{"formula": "SnSi4C3Ge2", "sg": "P3m1", "case": "neutral C-on-Ge antisite (site 1 of 2), 30-atom cell, from the pure elements", "xc": "DFT (PBEsol)", "formation energy E_f [eV]": -0.88}
{"formula": "CdCrO₆I (112̄0)", "sg": "#149", "case": "10.2 Å thick film", "xc": "DFT (PBEsol)", "remark": "not the ground state", "vacuum work function [eV]": 5.62}
{"formula": "Cu₂NpGe₂ (100)", "sg": "#139", "case": "8.0 Å thick film", "xc": "DFT (PBEsol)", "largest atomic spin magnetic moment [μ_B]": 3.896}
{"formula": "Al₄AgCo₂ (112̄0)", "sg": "#166", "case": "7.0 Å thick film", "xc": "r2SCAN meta-GGA", "total magnetic moment per atom [μB/atom]": 0.36}
{"formula": "PtCu8", "sg": "I4/mmm", "xc": "r2SCAN meta-GGA", "near-Fermi-level density of states (DOS, window half-width ≈ 0.2 eV) [states/eV per atom]": 0.282}
{"formula": "Ga5As3Sb2", "sg": "Cm", "case": "neutral Ga vacancy (next to 4 As), 30-atom cell, from the pure elements", "xc": "r2SCAN meta-GGA", "remark": "doubtful", "formation energy E_f [eV]": 3.27}
{"formula": "strontium tin oxide", "sg": "#167", "xc": "r2SCAN meta-GGA", "volume per atom [Å^3/atom]": 13.2, "experiment": "SrSnO3 (Pnma): volume 13.07 Å³/atom (diffraction)"}
{"formula": "Mg2In3", "sg": "R-3m", "case": "(0001) surface, 12.2 Å film", "xc": "DFT-LDA", "vacuum work function [eV]": 4.37}